Computed values

1. BiYO2Te (I4mm, #107), uniaxial strain ∥ [100]: +0.8%: PBE+D3(BJ) cell length c 12.44 angstrom, density 7.822 g cm⁻³, average nearest-neighbor distance 2.494 angstrom, shortest Te–neighbor distance in the first coordination shell 3.376 angstrom, first-shell Te bond distance (max.) 4.325 angstrom, average strain perpendicular to the loading direction -0.222 %
2. ordered Na0.5Li0.5AlO2 (Pc, #7): WC (remark: doubtful: it includes the strain energy of another functional's geometry) formation energy from the elements -2.68 eV/atom
3. Ni4SeTe3 (P-3m1), P-3m1 order with 50% unlike pairs: MACE-MPA-0 (machine-learned potential) K0 99 GPa
4. ordered Ge1.5Si1.5N4 (Cc, #9), biaxially strained by -0.75% in the (001) plane: DFT-PBE calculated minimum direct band gap 3.301 eV
5. NaInCl4 (R-3m), at 1.5 GPa: DFT-PBEsol volumetric change -4.077 %
6. cubic CaVO3, pressurized to 12 GPa: DFT (LDA) (remark: doubtful) net spin moment 0.05 μ_B/atom
7. ordered In0.75Ga0.25N (Cc, #9): DFT (r2SCAN) V/N 14.5 Å³ per atom
8. Cu-Al compound CuAl2 (I4/mmm, #139), biaxially strained by -1.2% in the (001) plane: PW91 calculated Eg 0.00 eV; vs experiment: unstrained CuAl2 (CuAl2 type, I4/mcm): band gap = 0 eV (a metal, no gap)
9. hafnium tungsten carbide HfW4C5 (R-3m, #166), cell parameters taken from HfTa4C5: DFT-PBEsol (remark: doubtful) DOS near EF (about ±0.2 eV) 0.427 states/eV per atom
10. AgNS2 (Imm2, #44), pressurized to 4 GPa: PBE+D3(BJ) DOS near EF (about ±0.2 eV) 0.462 states/eV per atom, average band velocity magnitude at EF 4.237 10⁵ m/s
11. bcc Ag: AM05 V/N 17.0 Å³ per atom; vs experiment: Ag (Fm-3m): volume = 17.06 Å³/atom (diffraction)
12. platinum antimonide PtSb2 (Pa-3, #205), cell parameters taken from AuSb2: DFT-PBE DOS near EF (about ±0.4 eV) 0.301 states/eV per atom